WRuN₂ in Cc, No. 9
functional: PBE
remark: doubtful: it includes the strain energy of another functional's geometry
E_f: 0.1 eV per atom

MoZrSe₄ in P6̄m2, No. 187, -1% biaxial strain in the (0001) plane
functional: rev-vdW-DF2
lowest zone-center optical phonon frequency (negative if imaginary): 20.19 1/cm

TiNiSi₂ in P4/mmm, No. 123
functional: PBEsol
electronic DOS in a window of about ±0.2 eV centered on the Fermi energy: 0.477 states/eV per atom
average band velocity magnitude at E_F: 4.077 10⁵ m/s

GaInN₂ in P3m1, No. 156
functional: PBEsol
calculated energy gap: 0.3 eV
observed: In0.5Ga0.5N (alloy, wurtzite, P63mc): band gap 1.75 eV (film, 295 K, optical absorption)

dilead molybdate in C2/m, No. 12, +1% uniaxial strain along [100]
functional: PBEsol
volume per atom: 17 Å^3/atom
observed: unstrained Pb2MoO5 (C2/m): volume 16.98 Å³/atom (diffraction)

ZrSi₂C₃ in P3m1, No. 156
functional: PET-MAD-S 1.6 (machine-learned potential)
volume per atom: 12 Å^3/atom

wurtzite aluminum nitride in P6₃mc, No. 186, +1.5% biaxial strain in the (0001) plane
functional: r2SCAN+D3(BJ)
elastic strain energy: 6.831 meV atom⁻¹
direction-averaged in-plane stress σ_ip (positive for tension): 6.936 GPa

monoclinic nickel diphosphide
functional: PBEsol
remark: without LO-TO splitting
maximum zone-center phonon frequency (no LO-TO splitting): 461 1/cm

LiNiAl₂ in Fm3̄m, No. 225, on the lattice of LiIrAl2
functional: optB88-vdW
electronic DOS in a window of about ±0.2 eV centered on the Fermi energy: 0.261 states/eV per atom
average band velocity magnitude at E_F: 9.274 10⁵ m/s
maximum local spin moment: 0.000 μB

TiNbSi₄ in Pmma, No. 51, -3% biaxial strain in the (001) plane
functional: PET-OMat-S (machine-learned potential)
elastic strain energy: 28.29 meV atom⁻¹
direction-averaged in-plane stress σ_ip (positive for tension): -10.57 GPa

silicon dioxide in P2₁3, No. 198, +1.2% uniaxial strain along [110]
functional: non-SCC DFTB (tight binding)
volume per atom: 14 Å^3/atom
observed: unstrained SiO2 (P213): volume 15.29 Å³/atom (diffraction)

tsumgallite (HGaO₂), -0.75% uniaxial strain along [010]
functional: PBEsol
volume per atom: 8 Å^3/atom
observed: unstrained HGaO2 (Pnma): volume 8.19 Å³/atom (diffraction)